hexagonal vanadium monoselenide in No. 194, (0001) in-plane biaxial strain of -2.4%; DFT (r2SCAN) (remark: not the ground state; doubtful); lowest optical phonon frequency at Γ (imaginary shown as negative): 159.3 1/cm
rhombohedral Al1 As1 Se1 Zn1 in No. 160, (0001) in-plane biaxial strain of -1.5%; DFT (PBEsol); elastic strain energy: 5.133 meV per atom; ⟨σ$_{∥}$⟩ (tension positive): -2.260 GPa
hexagonal diamond silicon, (11-20) in-plane biaxial strain of +2%; CAM-B3LYP; atomic volume: 20.7 Å³/atom; vs expt.: unstrained Si (Fd-3m): volume = 20.02 Å³/atom (298 K, diffraction)
TaMoSSe3 in P3m1; DFT (PBEsol); calculated electronic band gap: 0.00 eV
Mg2Ti2Au2AgZn in P-4m2; PET-MAD-S 1.6 (machine-learned potential); modulus of rigidity (Hill average): 32.14 GPa; Hill Young's modulus E$_{H}$: 87.05 GPa; c$_{11}$: 164.5 GPa; c$_{12}$: 42.47 GPa; c$_{13}$: 91.25 GPa; c$_{33}$: 117.0 GPa
Zr2Sn in I4/mcm; DFT (r2SCAN); density of states N(E) averaged over approximately E$_{F}$ ± 0.2 eV: 0.411 states/eV per atom; direction-averaged Drude plasma frequency: 3.347 eV; free-carrier plasma energy in the ab plane: 2.668 eV; ω$_{p}$ ∥ c: 4.402 eV; direction-averaged ρλ: 23.07 10⁻¹⁶ Ω m²; in-plane ρλ product: 32.35 10⁻¹⁶ Ω m²
LiNbO3 in P-1; r2SCAN+D3(BJ); static ε$_{r}$: 15.9; vs expt.: LiNbO3 (R3c): static permittivity = 28 (single crystal, along polar axis)
BaMgPt2In in I-4m2, on the lattice of BaMgPt2Al; DFT (LDA); density of states N(E) averaged over approximately E$_{F}$ ± 0.2 eV: 0.448 states/eV per atom
rhombohedral C1 Ge6 Si1 in No. 160, -1% [0001] uniaxial strain; DFT (PBEsol) (remark: without LO-TO splitting); ω$_{max}$(Γ): 738 1/cm
BeHg4STe4 in Imm2; hybrid DFT (HSE06); calculated electronic band gap: 0.24 eV
cubic Li1 Rh1 Sb1 Sc1 in No. 216; DFT (PBEsol); c$_{44}$: 86.03 GPa; polycrystalline Poisson's ratio ν (Hill average): 0.279; aggregate compressional wave velocity V$_{P}$: 5.324 km/s; polycrystalline transverse sound velocity: 2.949 km/s; Debye characteristic temperature from elastic data: 387.5 K
monoclinic Hg2 Mg1 S4 Zn1 in No. 8; DFT (PBEsol); atomic volume: 23.0 Å³/atom
hexagonal Al5 Ru1 in No. 189; DFT (PBEsol); bulk elastic modulus: 129 GPa
GeCl2 in Pnma; rev-vdW-DF2; atomic volume: 29.6 Å³/atom
trigonal Al2 In1 N1 P2 in No. 156; DFT (PBEsol); bulk elastic modulus: 96 GPa
tetragonal Al1 Mn1 V1 in No. 107; DFT (PBEsol); Debye characteristic temperature from elastic data: 584.2 K
orthorhombic Cu1 Ga1 O4 Si1 in No. 74; PBEsol+D3(BJ); calculated electronic band gap: 0.00 eV
tetragonal Al1 Nb4 in No. 87; PET-MAD-S 1.6 (machine-learned potential); bulk elastic modulus: 136 GPa
trigonal Se in P3121, -1% biaxial strain in the (0001) plane; PET-OMAD-S+D3(BJ) (machine-learned potential) (remark: doubtful: it relaxed to a cell whose proportions differ from the given one's by over 8%); atomic volume: 22.1 Å³/atom; vs expt.: unstrained Se (P3121): volume = 27.26 Å³/atom (diffraction)
rhombohedral Cd4 Hg1 Se5 in No. 160; AM05; calculated electronic band gap: 0.22 eV
orthorhombic Si8 Ta1 W3 in No. 47; DFT (PBEsol); formation energy per atom: -0.47 eV per atom
tetragonal Mg2 Te5 Zn3 in No. 119; DFT (r2SCAN); atomic volume: 30.6 Å³/atom
monoclinic Mg1 Se4 W1 in No. 13; DFT (r2SCAN) (remark: without LO-TO splitting); ω$_{max}$(Γ): 274 1/cm
cubic Cu1 Pd2 Zn1 in No. 225; MS0; density of states N(E) averaged over approximately E$_{F}$ ± 0.2 eV: 0.166 states/eV per atom; ⟨v$_{F}$⟩: 9.926 10⁵ m/s
BaLaPd2P2 in P-3m1, at 6 GPa; optB86b-vdW; atomic volume: 21.1 Å³/atom
tetragonal Br4 Li1 Ru1 in No. 82; AM05 (remark: doubtful); directional harmonic mean hole mass ⟨1/m$_{h}$*⟩⁻¹: 2.490 m0
monoclinic F1 Li1 O4 S1 Zn1 in No. 15; SevenNet-l3i5 (machine-learned potential); formation energy per atom: -1.79 eV per atom
rhombohedral K1 Mg4 Sb3 in No. 166; LAK (remark: doubtful: it includes the strain energy of another functional's geometry); formation energy per atom: -0.48 eV per atom
scheelite-type yttrium orthovanadate, (100) in-plane biaxial strain of -1%; MACE-MPA-0+D3(BJ) (machine-learned potential); atomic volume: 12.0 Å³/atom; vs expt.: unstrained YVO4 (I41/amd): volume = 13.28 Å³/atom (diffraction)
tetragonal Ag1 Bi1 O1 Se1 in No. 129; DFT (LDA); modulus of rigidity (Hill average): 38.77 GPa; Hill Young's modulus E$_{H}$: 101.5 GPa; c$_{11}$: 149.6 GPa; c$_{12}$: 81.40 GPa; c$_{13}$: 61.92 GPa
tetragonal Au1 Ni1 in No. 129, under an applied pressure of 8 GPa; HSEsol (remark: doubtful: the run may have ended in a false, metastable or unconverged electronic or spin state); lowest optical phonon frequency at Γ (imaginary shown as negative): 50.57 1/cm
monoclinic Hf1 S2 Se2 Zr1 in No. 8, +1% [010] uniaxial strain; HSE06+D3 (remark: without LO-TO splitting); ω$_{max}$(Γ): 313 1/cm